## HfMn₆Sn₆ (P6/mmm), [0001] axis strained uniaxially by -0.75%
PET-OMat-S (machine-learned potential) results
volume per atom: 17.4 Å³ per atom

## Pb3Ge3WO12 (R3), +1% biaxial strain in the (0001) plane
PET-OMat-S (machine-learned potential) results
volume per atom: 18.4 Å³ per atom

## matlockite-type BaFBr
DFT (PBEsol) results
volume per atom: 24.4 Å³ per atom
lab value: volume = 25.20 Å³/atom (diffraction)

## ZrTaCSi (R3m), under 4 GPa
DFT (PBE) results
volume per atom: 14.8 Å³ per atom

## Co2SiO4 (Fd-3m)
DFT (PBEsol) results
volume per atom: 9.4 Å³ per atom
lab value: Co2SiO4 (Pnma): volume = 10.57 Å³/atom (diffraction)

## ordered AlP₀.₅As₀.₅ (R3m), under 6 GPa
r2SCAN meta-GGA results
volume per atom: 20.4 Å³ per atom

## TiGeO4 (P21/c), -1.5% uniaxial strain along [100]
PET-MAD-S 1.6+D3(BJ) (machine-learned potential) results
volume per atom: 9.7 Å³ per atom

## ordered ZnS₀.₈Te₀.₂ (R3m)
PET-MAD-S 1.6 (machine-learned potential) results
volume per atom: 21.2 Å³ per atom

## FeB-type TiSi (Pnma), biaxially strained by +2.4% in the (001) plane
PET-OMat-S (machine-learned potential) results
volume per atom: 15.5 Å³ per atom

## B₂NP (P3m1), under 2 GPa
DFT-LDA results
volume per atom: 9.4 Å³ per atom

## PbCd₅S₂Se₄ (Cm), [010] axis strained uniaxially by +0.75%
DFT (PBEsol) results
volume per atom: 28.5 Å³ per atom

## TiWAl₂ (P4/mmm)
r2SCAN+rVV10 results
volume per atom: 15.5 Å³ per atom